Calculated properties

1. monoclinic GeSi3 (No. 8), +2% uniaxial strain along [001], other dimensions held: GGA-PBE mean nearest-neighbour distance 2.390 Å, min. Ge–1NN distance 2.397 Å, longest Ge bond length in the first coordination shell 2.510 Å
2. orthorhombic B8MoNbZr2 (No. 47): GGA-PBEsol formation energy from the elements -0.82 eV atom⁻¹
3. Cl2InTe2Y, atomically thin sheet: GGA-PBE (remark: doubtful) electron affinity 3.88 eV
4. Pb2SbTaO6 (Amm2): GGA-PBEsol cell parameter a 8.132 Å, b 6.186 Å, cell length c 6.111 Å, mass per unit volume 8.784 g/cm^3, mean nearest-neighbour distance 2.064 Å
5. monoclinic Ge3Ta4 (No. 12): SCAN DOS near E_F (about ±0.2 eV) 0.626 states/eV per atom
6. monoclinic Fe3MnNi4 (No. 10), +1.5% biaxial strain in the (001) plane: AM05 DOS near E_F (about ±0.2 eV) 0.956 states/eV per atom, near-E_F spin polarization 4.13 %, largest on-site spin moment 2.509 Bohr magnetons
7. trigonal CoF6GaLi (No. 150): PBE+U formation energy from the elements -2.82 eV atom⁻¹
8. monoclinic Al8Cu3Ir (No. 5): GGA-PBEsol (remark: doubtful: it includes the strain energy of another functional's geometry) formation energy from the elements -0.30 eV atom⁻¹
9. orthorhombic perovskite lanthanum chromium oxide, spins alternating (001) planes: PBEsol+U magnetic moment 0.00 μ_B/atom
10. SnGe5 (Imm2), +2.4% biaxial strain in the (100) plane, other dimensions held: GFN1-xTB (tight binding) strain energy 13.99 meV/atom, mean biaxial stress (tension positive) 3.450 GPa
11. Er2Si2O7 (C2/m): GGA-PBEsol volume per atom 12.8 Å³/atom [measured: Er2Si2O7 (P21/c): volume = 12.69 Å³/atom (diffraction)]
12. tetragonal ClHgI (No. 115): DFT-LDA (remark: doubtful: it relaxed to a cell whose proportions differ from the given one's by over 8%) calculated energy gap 0.87 eV
13. orthorhombic AlInN3Y (No. 44): GGA-PBEsol mass per unit volume 6.374 g/cm^3, mean nearest-neighbour distance 2.174 Å, cell parameter a 3.187 Å, b 4.668 Å, cell length c 9.553 Å, average distance from the Y site to its 6 nearest neighbors 2.342 Å
14. Ru3WO8 (R-3), +2.4% biaxial strain in the (0001) plane: GGA-PBEsol (remark: doubtful) strain energy 15.03 meV/atom
15. SSe3SiSn, atomically thin sheet, -1.2% biaxial strain in its plane: HSE calculated energy gap 0.62 eV
16. orthorhombic Al11Ga (No. 38), +2.25% shear strain between [010] and [001]: PBE+D3(BJ) DOS near E_F (about ±0.4 eV) 0.380 states/eV per atom
17. trigonal N2ScY (No. 164): r²SCAN lowest optical-branch frequency at the BZ center (negative for an imaginary mode) 91.02 cm-1
18. hexagonal Br2P2RuW (No. 187): DFT-LDA DOS near E_F (about ±0.2 eV) 1.202 states/eV per atom
19. monoclinic NbS2Se2Sn (No. 8), +1.8% shear strain between [010] and [100]: r²SCAN+D3(BJ) DOS near E_F (about ±0.2 eV) 0.412 states/eV per atom, strain energy 0.555 meV/atom, shear stress component 0.419 GPa
20. monoclinic Pb2Se3Sn4Te3 (No. 10), at 4 GPa: r²SCAN cell parameter a 7.481 Å, b 4.317 Å, cell length c 10.61 Å, mass per unit volume 7.310 g/cm^3, mean nearest-neighbour distance 3.042 Å, average distance from the Pb site to its 6 nearest neighbors 3.104 Å
21. Hf2TiVO8 (P2), -1.2% uniaxial strain along [010]: GGA-PBEsol magnetic moment 0.08 μ_B/atom
22. monoclinic KSbSe2 (No. 13), -3% biaxial strain in the (100) plane: GGA-PBE strain energy 5.463 meV/atom, mean biaxial stress (tension positive) -0.860 GPa
23. WMoS2Te2, sheet: r²SCAN valence band maximum below the vacuum level 5.24 eV
24. CdZnO2 (P3m1), +2.4% biaxial strain in the (0001) plane: PBE+D3(BJ) volume per atom 14.6 Å³/atom
25. tetragonal Ba4O12SnZr3 (No. 123), -1% biaxial strain in the (001) plane: rigid-ion Morse (force field) lowest optical-branch frequency at the BZ center (negative for an imaginary mode) 65.51 cm-1
26. zincblende magnesium sulphide, +1.5% uniaxial strain along [111]: SevenNet-0+D3(BJ) (machine-learned potential) volume per atom 22.4 Å³/atom [measured: unstrained MgS (Fm-3m): volume = 17.61 Å³/atom (diffraction)]
27. B2 NiTi (Pm-3m): PET-OMat-S (machine-learned potential) volume per atom 13.6 Å³/atom [measured: NiTi (P21/m): volume = 13.69 Å³/atom (diffraction)]
28. orthorhombic HfSe8Zr3 (No. 25): DFT-LDA (remark: doubtful: it includes the strain energy of another functional's geometry) formation energy from the elements -1.26 eV atom⁻¹
29. orthorhombic AuRbSe (No. 63), +2.4% biaxial strain in the (100) plane: GGA-PBEsol lowest optical-branch frequency at the BZ center (negative for an imaginary mode) 10.75 cm-1, average electronic part of the relative permittivity 4.667, static refractive index n(0) averaged over directions 2.160
30. L12 Fe3Ge: PET-OMat-S (machine-learned potential) lowest optical-branch frequency at the BZ center (negative for an imaginary mode) 173.9 cm-1
31. RuFe2Pd (P4/mmm), at 6 GPa: GGA-PBEsol (remark: doubtful) DOS near E_F (about ±0.4 eV) 1.246 states/eV per atom, largest on-site spin moment 2.737 Bohr magnetons
32. CuAu-ordered GaAlAs2 (P-4m2): GGA-PBEsol (remark: doubtful) low-frequency dielectric constant 13.6